First-principles data

With GGA-PBEsol, we obtain for AgGaSeTe (space group Cc) a density of 5.913 g/cm³, a mean distance to the nearest neighbour of 2.528 Å, a lattice constant a of 8.618 Å, a lattice constant b of 8.619 Å, a lattice constant c of 7.149 Å and a β of the conventional cell of 125.6 °.

Calculations on an atomically thin sheet of SnZrHf2S8 with LDA yield a calculated smallest direct gap of 1.123 eV.

Calculations on PtSTe (space group P-6m2) with rev-vdW-DF2 yield a density of states within about 0.2 eV of the Fermi level of 0.596 states/eV per atom.

With GGA-PBEsol, we obtain for HgRu2Si (space group P4/mmm) (under uniaxial strain of -2.4% in the [110] direction) a mean transverse strain of 0.921 %.

Calculations on VTaO5 (space group P2/m) with SevenNet-l3i5+D3(BJ) (machine-learned potential) yield a volume of 12.8 Å³/atom. When VTaO5 (Pnma) is measured, the volume is 16.19 Å³/atom (diffraction).

Calculations on BaSrHfZrO6 (space group P4/nmm) (+1.5% shear strain between [001] and [110]) with GGA-PBEsol yield an electron effective mass of 0.47 m_e.

With r²SCAN, we obtain for W3Nb2C2N3 (space group P-6m2) (under biaxial strain of +1% in the (0001) plane) a strain normal to the (0001) plane of -0.403 %.

With PBE+D3(BJ), we obtain for Cd3Bi2S2Cl8 (space group C2/m) a hole mass (harmonic mean over directions) of 1.765 m_e.

Calculations on NbMoO5 (space group Amm2) with GGA-PBEsol (remark: doubtful) yield a magnetic moment of 0.09 μB/atom.

With SevenNet-0 (machine-learned potential), we obtain for GeZn3O4 (space group P3m1) a lowest optical phonon at the zone centre (negative if imaginary) of 18.70 cm⁻¹.

With r²SCAN, we obtain for SbVO3F (space group P2_1/c) a largest spin moment on one atom of 1.060 μB.

Calculations on pyrite-type PdS2 (space group Pa-3) with GGA-PBE yield a density of states within about 0.4 eV of the Fermi level of 0.572 states/eV per atom.

Calculations on TiO2(B) (space group C2/m) (uniaxial ε_[010] = +2%, ε⊥ = 0) with GGA-PBE yield a calculated smallest direct gap of 2.811 eV. In the lab, unstrained TiO2 (anatase, I41/amd) shows a smallest direct gap of 3.98 eV (experiment quoted from earlier work).

With r²SCAN, we obtain for NaTlGeF6 (space group F-43m) a calculated smallest direct gap of 5.794 eV.

With GGA-PBE, we obtain for Na2TaNbO6 (space group R-3) a calculated smallest direct gap of 2.281 eV.

Calculations on rock-salt PbSe (space group Fm-3m) with GGA-PBE yield an electron effective mass of 0.13 m_e. In experiments on it, the electron mass is 0.07 m_e (300 K).

With SevenNet-l3i5 (machine-learned potential), we obtain for Al2LuYO6 (space group P2_1/c) a formation energy of -3.13 eV/atom.

Calculations on cubic InN with PET-MAD-S 1.6 (machine-learned potential) yield a bulk modulus of 138 GPa. When InN (wurtzite, P63mc) is measured, the bulk modulus is 139 GPa (X-ray).

With GGA-PBE, we obtain for NbTa2N3 (space group Cm) (under biaxial strain of -1.6% in the (001) plane) (remark: doubtful) a density of states within about 0.2 eV of the Fermi level of 0.049 states/eV per atom.

With LAK, we obtain for WVO5 (space group Pmn2_1) (under biaxial strain of -1.2% in the (001) plane) a magnetic moment of 0.14 μB/atom.

Calculations on InGaO3 (space group R32) (under uniaxial strain of -1.5% in the [0001] direction) with r²SCAN (remark: doubtful) yield a hole mass (harmonic mean over directions) of 2.671 m_e.

With PET-MAD-S 1.6 (machine-learned potential), we obtain for Sb2AlP2As (space group P3m1) a formation energy of -0.07 eV/atom.

With PET-MAD-S 1.6 (machine-learned potential), we obtain for Ga3Y2N5 (space group Immm) a volume of 11.7 Å³/atom.

Calculations on CdSiAs2 (space group R3m) (biaxially strained by +2.4% in the (0001) plane, cell otherwise fixed) with GGA-PBEsol yield a density of states within about 0.2 eV of the Fermi level of 0.276 states/eV per atom, an energy relative to the unstrained cell of 11.02 meV/atom and a mean in-plane stress, positive in tension of 2.942 GPa.

With LDA, we obtain for Cu2ZrP2 (space group P-3m1) (+1.6% biaxial strain in the (0001) plane) a density of states within about 0.2 eV of the Fermi level of 0.131 states/eV per atom, an energy relative to the unstrained cell of 6.486 meV/atom and a mean in-plane stress, positive in tension of 4.312 GPa.

With RPBE, we obtain for Ti (space group Im-3m) a volume of 17.8 Å³/atom. Experimentally, Ti (Im-3m) has a volume of 17.68 Å³/atom (298 K, diffraction).

Calculations on Ni3CoSi8 (space group Pmmm) with WC yield a calculated band gap of 0.00 eV.

With rVV10, we obtain for SbNiS3 (space group C2/m) a bulk modulus of 61 GPa.

Calculations on GaFe3B (space group Pm-3m) (FM) with GGA-PBE yield a density of states within about 0.4 eV of the Fermi level of 0.916 states/eV per atom, a spin polarisation near the Fermi level of -49.17 % and a largest spin moment on one atom of 1.625 μB.

With MACE-MPA-0 (machine-learned potential), we obtain for RuSrO2S (space group P4/mmm) an elastic constant C44 of 14.78 GPa and a Poisson's ratio (Hill average) of 0.386.

Calculations on T′-Ni3La4O8 (biaxially strained by +2% in the (100) plane, cell otherwise fixed) with GGA-PBE yield an energy relative to the unstrained cell of 9.256 meV/atom and a mean in-plane stress, positive in tension of 5.331 GPa.

Calculations on Zr3PbO4F6 (space group Fm-3m) with GGA-PBEsol yield a volume of 11.6 Å³/atom.